Computed values

Q: What does HSE06 hybrid DFT give for FeN2 (space group Pnnm)?
A: The density of states within about 0.4 eV of the Fermi level is 0.177 states/eV per atom and the largest spin moment on one atom is 0.004 μB.

Q: What does rSCAN give for ordered PbSbO2Br0.5Cl0.5 (space group Amm2) (remark: doubtful: it includes the strain energy of another functional's geometry)?
A: The energy of mixing from PbSbO2Br and PbSbO2Cl in the Cmcm structure is 2.785 meV/atom.

Q: What does r2SCAN meta-GGA give for CsClF6 (space group R-3)?
A: The volume is 17 Å³/atom.

Task: estimate the PET-OMAD-S (machine-learned potential) result for SrLaPt2P2 (space group P-3m1).
Answer: lowest optical phonon at the zone centre (negative if imaginary) 66.80 cm⁻¹

Task: estimate the HSE12s result for Y2BiO2 (space group I4/mmm).
Answer: calculated band gap 0.0 eV
When Y2BiO2 (I4/mmm) is measured, the band gap is 0 eV (a metal, no gap).

Task: estimate the DFT (PBEsol) result for low-pressure Mg3BN3 (uniaxial [1-100] strain of +1.5%).
Answer: volume 12 Å³/atom
When unstrained Mg3BN3 (P63/mmc) is measured, the volume is 12.46 Å³/atom (diffraction).

Task: estimate the r2SCAN meta-GGA result for CaAl2Se4 (space group I422).
Answer: formation energy -1.4 eV/atom

Task: estimate the HSE06 hybrid DFT result for NbO (space group P-6m2).
Answer: lowest optical phonon at the zone centre (negative if imaginary) 295.7 cm⁻¹

Task: estimate the PET-OMAD-S (machine-learned potential) result for In2Al5P3As4 (space group R3m).
Answer: volume 23 Å³/atom

Q: What does DFT (PBEsol) give for ScTiCu4SiAl (space group P4/mmm)?
A: The lowest optical phonon at the zone centre (negative if imaginary) is 59.56 cm⁻¹.

Q: What does r2SCAN meta-GGA give for Y2CuIn (space group P4/mmm)?
A: The calculated band gap is 0.0 eV.

Q: What does HSE06 hybrid DFT give for NbRhCu (space group I4mm)?
A: The calculated band gap is 0.0 eV.